- Cd2ZnSe3 (space group I-4m2): r2SCAN meta-GGA G_VRH 19.04 GPa, E_Hill 51.29 GPa, elastic stiffness constant C11 86.52 GPa, elastic stiffness constant C12 31.12 GPa, elastic stiffness constant C13 48.59 GPa
- In8N7As (space group Fmm2): PET-OMat-S (machine-learned potential) G_VRH 46.77 GPa, E_Hill 122.1 GPa, VRH Poisson's ratio 0.305, Vickers hardness HV from an empirical formula 7.062 GPa, longitudinal sound speed in the polycrystalline material 5.059 km/s, polycrystalline shear wave velocity 2.680 km/s
- RbTiOSe (space group Pmm2): MACE-MPA-0 (machine-learned potential) G_VRH 10.33 GPa, E_Hill 28.21 GPa
- VSi5C6 (space group P3m1): PET-OMat-S (machine-learned potential) G_VRH 132.9 GPa, E_Hill 328.0 GPa, elastic stiffness constant C11 432.1 GPa, elastic stiffness constant C12 108.2 GPa, elastic stiffness constant C13 75.76 GPa, elastic stiffness constant C33 463.8 GPa
- lithium bismuthate (LiBiO3) (space group R-3c): SevenNet-l3i5 (machine-learned potential) G_VRH 54.08 GPa, E_Hill 136.6 GPa, elastic stiffness constant C11 175.0 GPa, elastic stiffness constant C12 64.85 GPa, elastic stiffness constant C13 64.12 GPa, elastic stiffness constant C33 133.8 GPa
- Cs2CuBiI6 (space group P4/mmm): PET-MAD-S 1.6 (machine-learned potential) G_VRH 9.84 GPa, E_Hill 25.44 GPa, elastic stiffness constant C11 40.43 GPa, elastic stiffness constant C12 10.63 GPa, elastic stiffness constant C13 12.69 GPa, elastic stiffness constant C33 31.78 GPa
- Ta3Si5 (space group Pmmm): PET-OMat-S (machine-learned potential) G_VRH 94.46 GPa, E_Hill 238.0 GPa, VRH Poisson's ratio 0.260, longitudinal sound speed in the polycrystalline material 5.636 km/s, polycrystalline shear wave velocity 3.210 km/s, Debye temperature from elastic wave velocities 426.3 K
- cuprite cuprous oxide: r2SCAN meta-GGA G_VRH 7.34 GPa, E_Hill 21.61 GPa, elastic stiffness constant C11 139.0 GPa, elastic stiffness constant C12 121.4 GPa, elastic stiffness constant C44 6.48 GPa; vs experimental value: shear modulus = 10.35 GPa (cuprite), Young's modulus = 30.1 GPa, C11 = 116.5 GPa (pulse-echo), C12 = 105 GPa (cuprite, simple cubic, quoted earlier experiment), C44 = 13.6 GPa (cuprite, 293 K)
- CdSnSb2 (space group I-42d): PET-OMAD-S (machine-learned potential) G_VRH 21.19 GPa, E_Hill 54.91 GPa, elastic stiffness constant C11 64.23 GPa, elastic stiffness constant C12 36.06 GPa, elastic stiffness constant C13 35.23 GPa, elastic stiffness constant C33 61.72 GPa
- B2 nitinol (space group Pm-3m): PET-OMat-S (machine-learned potential) G_VRH 32.61 GPa, E_Hill 91.39 GPa, elastic stiffness constant C11 179.0 GPa, elastic stiffness constant C12 141.8 GPa, elastic stiffness constant C44 47.54 GPa, VRH Poisson's ratio 0.401; vs experimental value: Young's modulus = 83 GPa (austenite), C11 = 180 GPa (B2), C12 = 150 GPa (B2), C44 = 40 GPa (B2), Poisson's ratio = 0.33 (austenite); TiNi (phase not stated): shear modulus = 27 GPa (parent (austenite) phase)
- BaSrHf2O6 (space group Fm-3m): MACE-MPA-0 (machine-learned potential) G_VRH 98.65 GPa, E_Hill 246.1 GPa, elastic stiffness constant C11 316.9 GPa, elastic stiffness constant C12 84.77 GPa, elastic stiffness constant C44 88.49 GPa, VRH Poisson's ratio 0.247
- InAlAsSb (space group Pmm2), on the lattice of InGaAsSb: DFT (PBE) G_VRH 26.45 GPa, E_Hill 66.81 GPa
- zinc-blende SiGe (space group F-43m), at 4 GPa: PW91 G_VRH 56.27 GPa, E_Hill 138.9 GPa, elastic stiffness constant C11 142.8 GPa, elastic stiffness constant C12 59.41 GPa, elastic stiffness constant C44 68.77 GPa
- CsKTe (space group F-43m): r2SCAN+D4 G_VRH 3.99 GPa, E_Hill 10.85 GPa, elastic stiffness constant C11 19.87 GPa, elastic stiffness constant C12 9.17 GPa, elastic stiffness constant C44 3.28 GPa
- Li2TlPb (space group Fm-3m), on the lattice of Li2CdPb: DFT (PBE) G_VRH 16.81 GPa, E_Hill 44.74 GPa, elastic stiffness constant C11 57.80 GPa, elastic stiffness constant C12 37.15 GPa, elastic stiffness constant C44 23.31 GPa, VRH Poisson's ratio 0.331
- TaWCN (space group R3m): PET-MAD-S 1.6 (machine-learned potential) G_VRH 91.86 GPa, E_Hill 249.0 GPa, elastic stiffness constant C11 416.8 GPa, elastic stiffness constant C12 226.3 GPa, elastic stiffness constant C13 217.3 GPa, elastic stiffness constant C33 422.3 GPa